DFT results

With HSE06, we obtain for ordered Ge0.8Si0.2 (Imm2) a computed largest eigenvalue gap in the neighborhood of the Fermi level of 1.039 eV and a computed E_LUMO − E_HOMO of 1.039 eV. When Ge0.8Si0.2 (diamond, random alloy, Fd-3m) is measured, the band gap is 0.85 eV (300 K).

With HSE06@PBE, we obtain for a neutral N vacancy (V_N) in LiNO3 (R-3c) (simulation box of 40 atoms) (remark: doubtful) a computed largest eigenvalue gap in the neighborhood of the Fermi level of 3.243 eV.

With LDA, we obtain for P at the S position (P_S) (next to 2 Mg and 2 Zn) in ordered Mg0.25Zn0.75S (Pmm2) (25% P-doped, under +3% (001) epitaxial strain) (remark: doubtful) a computed largest eigenvalue gap in the neighborhood of the Fermi level of 1.281 eV. Experimentally, Mg0.25Zn0.75S (alloy, P63mc) has a band gap of 3.95 eV (film, 300 K, optical transmission).

With r2SCAN+D3(BJ), we obtain for InGa5P6 (P3m1) a computed largest eigenvalue gap in the neighborhood of the Fermi level of 1.297 eV and a computed E_LUMO − E_HOMO of 1.297 eV.

With HSE06@PBE, we obtain for a neutral Te-on-Se antisite (site 3 of 3) in WMoSe3Te (P3m1) (24-atom cell) a computed largest eigenvalue gap in the neighborhood of the Fermi level of 1.008 eV and a computed E_LUMO − E_HOMO of 1.008 eV.

Calculations on C at the N position (C_N) (next to 3 Sn and 1 Zr) in Zr3Sn3N8 (R-3m) (1 of 16 replaced) with WC yield a computed largest eigenvalue gap in the neighborhood of the Fermi level of 1.220 eV and a computed E_LUMO − E_HOMO of 0.000 eV.

With HSE06, we obtain for a neutral W vacancy (V_W) in a sheet of WS2 (simulation box of 36 atoms) a computed largest eigenvalue gap in the neighborhood of the Fermi level of 0.959 eV and a computed E_LUMO − E_HOMO of 0.785 eV.

With PBE0@PBE, we obtain for Ba2ZrSnO6 (P4/mmm) a computed largest eigenvalue gap in the neighborhood of the Fermi level of 4.685 eV and a computed E_LUMO − E_HOMO of 4.685 eV. Experiment gives BaZr0.5Sn0.5O3 (alloy, Pm-3m) a band gap of 4.2 eV (UV-vis diffuse reflectance at room temperature).

With HSE06, we obtain for defect pyrochlore AgSbO3 a computed largest eigenvalue gap in the neighborhood of the Fermi level of 1.899 eV and a computed E_LUMO − E_HOMO of 1.899 eV. In the lab, AgSbO3 (Fd-3m) shows a band gap of 2.3 eV (powder, spectroscopic ellipsometry).

With GFN1-xTB (tight binding), we obtain for Sb at the Si position (Sb_Si) (site 6 of 9) in ordered Ge0.25Si0.75 (Cm) (1 of 18 replaced) a computed largest eigenvalue gap in the neighborhood of the Fermi level of 0.226 eV and a computed E_LUMO − E_HOMO of 0.000 eV.

With PBE0+D3(BJ), we obtain for Ti at the Ga position (Ti_Ga) in Ga2AlN3 (Imm2) (1 of 10 replaced) a computed largest eigenvalue gap in the neighborhood of the Fermi level of 2.690 eV, a computed E_LUMO − E_HOMO of 1.897 eV, a total magnetic moment per cell of 1 μ_B and a largest on-site spin moment of 0.667 μ_B. Measurements on Ga2AlN3 (alloy, P63mc) find a band gap of 4.09 eV (film, photoluminescence peak).

With HSE06, we obtain for neutral Cu at an interstitial site (Cu_i) in Al3BN4 (Cmc21) (simulation box of 32 atoms) a computed largest eigenvalue gap in the neighborhood of the Fermi level of 2.662 eV, a computed E_LUMO − E_HOMO of 0.817 eV, a total magnetic moment per cell of 1 μ_B and a largest on-site spin moment of 0.060 μ_B.